Formula; Symmetry; System; observed; Method; Remark; Result
Ca2IrNiO6 (calcium iridium nickel oxide); #12; Pt substituting for Ir (Pt(Ir)), site fraction 1/4; -; PBEsol; -; "density of states within about 0.4 eV of the Fermi level 0.546 states/eV per atom; spin polarisation near the Fermi level -19.84 %; net spin moment of the cell 2.954 μB; largest spin moment on one atom 0.698 μB"
LiInPb2O6 (lithium indium lead oxide); #146; Hg substituting for In (Hg(In)), site fraction 1/4; -; DD-RSH-CAM; -; "net spin moment of the cell 1 μB; largest spin moment on one atom 0.205 μB"
Ti2Cd; C2/m; -; Ti2Cd (I4/mmm): volume = 18.36 Å³/atom (diffraction); PET-MAD-S 1.6 (machine-learned potential); -; volume 18.2 Å³/atom
(100) BZrN2Cl surface; #119; t_film = 7.8 Å; -; HSE06@PBE; -; electron affinity 3.31 eV
Ru-Ir compound RuIr5; #65; (100) surface plane, t_film = 7.6 Å; -; LDA; -; work function 5.31 eV
Rb3RhF6 (rubidium rhodium fluoride); #2; Ti substituting for Rh (Ti(Rh)), site fraction 1/4; -; PBEsol; -; "net spin moment of the cell 1 μB; largest spin moment on one atom 0.697 μB"
Mo-Cr compound MoCr; #221; (110) surface plane, t_film = 8.4 Å; -; MS-PBEl; -; density of states within about 0.2 eV of the Fermi level 1.010 states/eV per atom
MgLaSc2Pd4; R-3m; -; -; PBEsol; -; bulk modulus 84 GPa
Nb-Fe-Co compound Nb2Fe3Co; #166; Ru substituting for Fe (Ru(Fe)), site fraction 1/12; -; HSE06; -; "density of states within about 0.4 eV of the Fermi level 0.563 states/eV per atom; spin polarisation near the Fermi level 40.04 %; net spin moment of the cell 41.98 μB; largest spin moment on one atom 3.258 μB"
Hf2ZrFe4Ge4; C2/m; -; -; PBEsol; -; "density of states within about 0.4 eV of the Fermi level 0.862 states/eV per atom; spin polarisation near the Fermi level -33.44 %; largest spin moment on one atom 1.368 μB"
HgGa4Sb4Te; #160; -; -; r2SCAN+D3(BJ)-ATM+SOC; -; calculated gap between filled and empty levels 0.000 eV
BaMgIn3; I4mm; neutral In vacancy (5-fold site), 25-atom cell, from the pure elements; -; HSE06; doubtful: it includes the strain energy of another functional's geometry; defect formation energy 1.49 eV
Mg-Sc-Sn compound MgSc2Sn2; #127; -; -; PBEsol; -; "density of states within about 0.2 eV of the Fermi level 0.445 states/eV per atom; shear modulus (Hill average) 46.34 GPa; Young's modulus (Hill average) 114.0 GPa; elastic constant C11 118.2 GPa; elastic constant C12 49.44 GPa; elastic constant C13 47.03 GPa"
Al2O3 (aluminum oxide); #6; Cd substituting for Al (Cd(Al)) (site 6 of 6), site fraction 1/12; -; PBEsol; -; "net spin moment of the cell 1 μB; largest spin moment on one atom 0.234 μB"
Ba-Zn-In compound Ba2ZnIn; #225; (110) surface plane, t_film = 14.5 Å; -; r2SCAN+SOC; -; work function 2.61 eV
Ti4Nb4Si5Ge3; #6; -; -; r2SCAN+SOC; -; density of states within about 0.4 eV of the Fermi level 0.496 states/eV per atom
CuBiHfS4 (copper bismuth hafnium sulfide); #74; Ta substituting for Hf (Ta(Hf)), site fraction 1/4; -; PBEsol; -; substitution energy 1.89 eV
CuAgSb2 (copper silver antimonide); #6; -; -; PBEsol; -; volume 20.1 Å³/atom
(010) InSbTe4 surface; #12; t_film = 8.6 Å; -; PBEsol; -; work function 4.90 eV
BaLaAgS3; P21/m; (010) surface, 6.4 Å film; -; HISS+SOC; -; calculated band gap 2.58 eV
SiSbSe3; R-3; sheet, 2 layers; -; rVV10; -; mean electron mass 0.14 m_e
Ta-W compound TaW5; #12; (110) surface plane, t_film = 12.0 Å; -; HSE06; -; work function 4.06 eV
SrRu2O6 (strontium ruthenium oxide); #162; In substituting for Ru (In(Ru)), x_In = 16.7%; -; r²SCAN; doubtful: the moment doesn't fit the electron count, so bands are partly filled on this k-mesh; "net spin moment of the cell 1.136 μB; largest spin moment on one atom 1.467 μB"
Pt-Ni-Pd-Cu compound Pt4Ni3Pd3Cu2; #139; -; -; MACE-MPA-0 (machine-learned potential); -; "transverse speed of sound in a polycrystal 2.162 km/s; elastic Debye temperature 300.8 K"